Computed values

crystal; space group; system; method; remark; result
monoclinic C₄N₅S₃; P2₁/c; -; HSE06 with spin-orbit coupling; -; theoretical bandgap 0.58 eV
BiIn2O3F3; P21/c; -; r2SCAN meta-GGA; -; "modulus of rigidity (G) 43 GPa; modulus of elasticity 113 GPa"
Cu2IrO5; C2/c; (10-1) surface; r2SCAN meta-GGA; -; electron work function 6.39 eV
monoclinic MgAs₂O₆; C2/c; -; HSE06 hybrid DFT; -; ΔEf -1.65 eV/atom
orthorhombic AgTiO₂F; Ima2; (011) slab; r2SCAN meta-GGA; may be polar; surface energy 0.78 J/m^2
trigonal Na₂BaHgTe₂; P3̄m1; -; G₀W₀@r²SCAN (with r²SCAN's spin-orbit coupling added); -; "theoretical Eg^dir (G0W0+SOC) 2.09 eV; theoretical energy of the minimum direct gap above Eg in G₀W₀ with SO coupling 0.00 eV"
LaYI3Br3; R3; -; PBEsol ΔSCF, scaled to measurement; -; estimated lowest 4f→5d absorption energy of Ce³⁺ 3.45 eV
Cd2SiO4; Fddd; -; HSE06 hybrid DFT; -; V/N 12.6 A^3/atom